compound & space group & theory & result & expt. \\
\hline
CuMg2GaTe4 & I-42m & HSE06 & calculated least direct gap 1.94 eV & - \\
PtSnS & Pca2$_{1}$, #29 & HSE06 & calculated least direct gap 1.22 eV & - \\
rhombohedral barium metatitanate & - & HSE06 & calculated least direct gap 4.51 eV; calculated band gap with spin-orbit coupling 4.10 eV; density 5.98 g/cm³; energy above competing phases -29 meV/atom & BaTiO3 (P4mm): smallest direct gap 3.05 eV (298 K, optical absorption); BaTiO3 (tetragonal, P4mm): band gap 3.3 eV, density 6000 kg/m³ \\
Ba$_{3}$Ti$_{2}$O$_{7}$ & Fmm2, #42 & HSE06 & calculated least direct gap 4.03 eV & - \\
Sr$_{7}$V$_{4}$Te$_{12}$O$_{41}$ & P-1, #2 & HSE06 & calculated least direct gap 3.99 eV; calculated band gap with spin-orbit coupling 4.00 eV & - \\
MgAl$_{2}$GeN$_{4}$ & I-42m, #121 & HSE06 & calculated least direct gap 4.71 eV & - \\
NaIn$_{2}$AsSe$_{2}$ & I-4m2, #119 & HSE06 & calculated least direct gap 1.34 eV; calculated band gap with spin-orbit coupling 1.23 eV & - \\
AgCdGaTe3 & C2221 & HSE06 & calculated least direct gap 1.28 eV & - \\
CuInTeS & Cc, #9 & HSE06 & calculated least direct gap 1.09 eV; calculated band gap with spin-orbit coupling 0.97 eV & - \\
cadmium oxyorthosilicate & P4/nmm, #129 & HSE06 & calculated least direct gap 2.54 eV; calculated band gap with spin-orbit coupling 2.54 eV & - \\
GeSiTe$_{3}$ & P-1, #2 & HSE06 & calculated least direct gap 1.67 eV & - \\
skippenite (Bi$_{2}$TeSe$_{2}$) & - & HSE06 & calculated least direct gap 1.05 eV; calculated band gap with spin-orbit coupling 0.00 eV & Bi2TeSe2 (alloy, R-3m): band gap 0.25 eV (ARPES at 10-80 K) \\
MgZn2As2 & P-3m1 & HSE06 & calculated least direct gap 1.60 eV; calculated band gap with spin-orbit coupling 0.59 eV & - \\
Mg$_{2}$In$_{2}$Te$_{5}$ & P-3m1, #164 & HSE06 & calculated least direct gap 1.15 eV; calculated band gap with spin-orbit coupling 0.88 eV & - \\
HfSnNb2(PO4)6 & R3 & r2SCANh & calculated least direct gap 4.56 eV; calculated band gap with spin-orbit coupling 4.50 eV; density 3.56 g/cm³; energy above competing phases 1 meV/atom & - \\
Mg$_{4}$Sb$_{2}$O$_{9}$ & P-3c1, #165 & HSE06 & calculated least direct gap 4.85 eV; calculated band gap with spin-orbit coupling 4.83 eV & - \\